At the r²SCAN+rVV10 level, the (0 1 1) facet of CaSn₂Sb₂ (Cmcm) shows an E_surf of 0.5 J/m^2.

According to GGA-PBEsol, Y2Ge (P-62m) has a K0 of 67 GPa.

According to r²SCAN, LaScGe2O7 (P21/c) has a magnetic moment of 0.0 μB per atom.

According to an index that was given by hand, nickel(II) oxide (Fm3̄m) (gap: HSE06, wavelength: 193, period: 100, width: 30, height: 150) (remark: with an index that was given by hand) has a wire-grid PER at 193 nm of 31.1 dB, a TM transmittance of the wire-grid polarizer at 193 nm of 30 %, a film n at 193 nm of 2.03 and an extinction coefficient k of the film at 193 nm of 1.06.

At the G0W0@r²SCAN level, BiNbO4 (Pnna) shows a G0W0 onset of fast impact ionisation for electrons of 7.16 eV, a calculated G0W0 quasiparticle gap used in the ionisation rate calculation of 4.65 eV, a fast impact ionisation onset E_onset for holes (G₀W₀) of 8.3 eV and a one-shot GW lifetime of electrons 15 eV above the bottom of the conduction band of 1.05 fs. Experimentally, it has a band gap of 3.08 eV (powder, diffuse reflectance).

At the the Boltzmann equation for a metal (r²SCAN, scaled by Ziman's formula, with PBEsol's spin-orbit correction) level, Sc₃IrAg₂ (Cmmm) shows a Ziman resistivity ρe-ph at T = 77 K (r²SCAN plus SOC correction, if any) of 4.91 μΩ cm.

At the r²SCAN level, Ba₂ZnO₃ (C2/c) shows a crystal density of 6.17 g/cc, an energy relative to competing phases of -28 meV/atom and an E_coh of 4.80 eV atom⁻¹.

At the r²SCAN+rVV10 level, the (1 0 2) facet of InSn₂Br₅ (I4/mcm) shows an E_surf of 0.2 J/m^2.

According to r²SCAN, the (011̄8) facet of HgZnS₂ (R3m) has an E_surf of 0.3 J/m^2.

At the r²SCAN+rVV10 level, MgV₂O₅ (Cmcm) shows a magnetic moment of 0.0 μB per atom.

At the phonons at Γ and the response to a field (r²SCAN+rVV10) level, antifluorite magnesium germanide shows a zero-frequency dielectric constant ε(0) given to AMSET of 19.3 and an effective polar phonon frequency in energy units of 34 meV.

At the r²SCAN level, the (021) surface of Cs4P2Se9 (C2/c) shows an E_surf of 0.2 J/m^2.